{"formula": "AlP", "sg": "P42/mnm", "case": "-3% uniaxial strain along [001]", "xc": "GFN1-xTB (tight binding)", "volume [Å³ per atom]": 22}
{"formula": "MoO6Zn3", "sg": "R3, No. 146", "xc": "r²SCAN", "hole mass (harmonic mean over directions) [m_e]": 1.024}
{"formula": "Hg5Te6Zn", "sg": "I222, No. 23", "xc": "rVV10", "remark": "doubtful: it includes the strain energy of another functional's geometry", "energy of mixing from ZnTe and HgTe in the P6422 structure [meV/atom]": -4.591}
{"formula": "CaH6IrNa", "sg": "F-43m, No. 216", "xc": "r²SCAN", "remark": "without LO-TO splitting", "highest zone-center phonon [cm⁻¹]": 2094}
{"formula": "Au2Ca4P4PdPt", "sg": "Imm2, No. 44", "xc": "HSE", "remark": "doubtful", "density of states within about 0.4 eV of the Fermi level [states/eV per atom]": 0.178}
{"formula": "SrTe2", "sg": "I4/mcm, No. 140", "xc": "PET-OMAD-S (machine-learned potential)", "elastic constant C44 [GPa]": 24.13, "Poisson's ratio (Hill average)": 0.230, "longitudinal speed of sound in a polycrystal [km/s]": 3.475, "transverse speed of sound in a polycrystal [km/s]": 2.058, "elastic Debye temperature [K]": 210.9}
{"formula": "Mo3Si2", "sg": "P4/mbm, No. 127", "xc": "PET-MAD-S 1.6 (machine-learned potential)", "formation energy [eV per atom]": -0.2}
{"formula": "HfPt3Zr4N2", "sg": "Fmmm", "xc": "HSE", "remark": "without LO-TO splitting", "highest zone-center phonon [cm⁻¹]": 776}
{"formula": "GeMo4Sc4Sn3", "sg": "I4mm, No. 107", "case": "lattice parameters set to Sc4Nb4Sn3Ge values", "xc": "GGA-PBEsol", "lowest optical phonon at the zone centre (negative if imaginary) [cm⁻¹]": -79.46}
{"formula": "CoKSe2", "sg": "R3m, No. 160", "xc": "SCAN", "remark": "doubtful: it includes the strain energy of another functional's geometry", "formation energy [eV per atom]": -0.7}
{"formula": "BiLiZr", "sg": "P4/nmm, No. 129", "xc": "HSE", "lowest optical phonon at the zone centre (negative if imaginary) [cm⁻¹]": 53.91}
{"formula": "AlInS3", "sg": "C2/m, No. 12", "xc": "r2SCAN+D3(BJ)", "lattice constant a [Å]": 12.75, "lattice constant b [Å]": 3.685, "lattice constant c [Å]": 9.881, "density [g/cm³]": 3.415, "mean distance to the nearest neighbour [Å]": 2.309, "β of the conventional cell [°]": 94.18}
{"formula": "Fe2PdAl3", "sg": "P-3m1", "xc": "r²SCAN", "formation energy [eV per atom]": -0.4}
{"formula": "Cs2Ac2SeS3", "sg": "Pm", "case": "+1.6% uniaxial strain along [100]", "xc": "r2SCAN+D4", "mean electronic relative permittivity": 4.189, "long-wavelength refractive index (mean over directions)": 2.047}
{"formula": "PtS2Se2Sn", "sg": "P3m1, No. 156", "xc": "rVV10", "lowest optical phonon at the zone centre (negative if imaginary) [cm⁻¹]": 16.90}
{"formula": "InCu", "sg": "P63/mmc", "xc": "r2SCAN+rVV10", "formation energy [eV per atom]": 0.0}
{"formula": "Al4AsNPSb", "sg": "I-4, No. 82", "xc": "r²SCAN", "remark": "without LO-TO splitting", "highest zone-center phonon [cm⁻¹]": 588}
{"formula": "1:2 ordered perovskite Ba3CaO9Ta2", "case": "[1-100], [11-20] shear strain component = +3%", "xc": "BEEF-vdW", "theoretical smallest direct gap [eV]": 3.497}
{"formula": "CaMg2Sb2O8", "sg": "P-3", "xc": "MACE-MPA-0 (machine-learned potential)", "elastic constant C44 [GPa]": 11.55, "Poisson's ratio (Hill average)": 0.369, "longitudinal speed of sound in a polycrystal [km/s]": 5.205, "transverse speed of sound in a polycrystal [km/s]": 2.372, "elastic Debye temperature [K]": 310.8}
{"formula": "AsCdNSi", "sg": "I2_12_12_1, No. 24", "xc": "GGA-PBEsol", "remark": "doubtful: the cell and its end members may not have kept one structure", "energy of mixing from CdSiAs2 and CdSiN2 in the I-42d structure [meV/atom]": 180.8}
{"formula": "TiWVC3", "sg": "P3m1", "xc": "N12", "density of states within about 0.2 eV of the Fermi level [states/eV per atom]": 0.470}
{"formula": "Ba2La2O2SSe2", "sg": "C2/m, No. 12", "xc": "r²SCAN", "mean electronic relative permittivity": 4.873, "long-wavelength refractive index (mean over directions)": 2.208}
{"formula": "Al2SnTe", "sg": "I-42d", "xc": "HSE12s", "theoretical smallest direct gap [eV]": 1.699}
{"formula": "GdTaO4", "sg": "P2/c", "case": "-2% biaxial strain in the (001) plane", "xc": "GGA-PBEsol", "magnetic moment [μB per atom]": 1.2, "expt.": "unstrained GdTaO4 (C2/c): saturation moment per atom = 1.147 μB (powder, saturating magnetisation at 2 K and 9 T)"}
{"formula": "AsIn3P2", "sg": "Imm2, No. 44", "xc": "GGA-PBEsol", "formation energy [eV per atom]": -0.2}
{"formula": "La6LuO2Sc", "sg": "Fm-3m, No. 225", "case": "(001)-plane biaxial strain: -1%", "xc": "r²SCAN", "volume [Å³ per atom]": 27}
{"formula": "GeRh4SiTi2", "sg": "Cmmm, No. 65", "xc": "PET-OMat-S (machine-learned potential)", "lowest optical phonon at the zone centre (negative if imaginary) [cm⁻¹]": -34.05}
{"formula": "Al2As7Ga2In3", "sg": "R3m, No. 160", "xc": "r²SCAN", "remark": "without LO-TO splitting", "highest zone-center phonon [cm⁻¹]": 376}
{"formula": "InMg2N", "sg": "R-3m, No. 166", "xc": "HSE", "elastic constant C13 [GPa]": 13.56, "elastic constant C33 [GPa]": 111.8, "elastic constant C44 [GPa]": 12.79, "Poisson's ratio (Hill average)": 0.274}
{"formula": "Ga5N4P", "sg": "R3m, No. 160", "xc": "GGA-PBEsol", "lowest optical phonon at the zone centre (negative if imaginary) [cm⁻¹]": 63.39}
{"formula": "Be2Cd3SSe4", "sg": "R3m, No. 160", "xc": "r²SCAN", "remark": "without LO-TO splitting", "highest zone-center phonon [cm⁻¹]": 550}
{"formula": "CdNbNi6", "sg": "P4/mmm, No. 123", "xc": "PET-OMat-S (machine-learned potential)", "elastic constant C44 [GPa]": 98.21, "Poisson's ratio (Hill average)": 0.307, "longitudinal speed of sound in a polycrystal [km/s]": 5.496, "transverse speed of sound in a polycrystal [km/s]": 2.901, "elastic Debye temperature [K]": 414.6}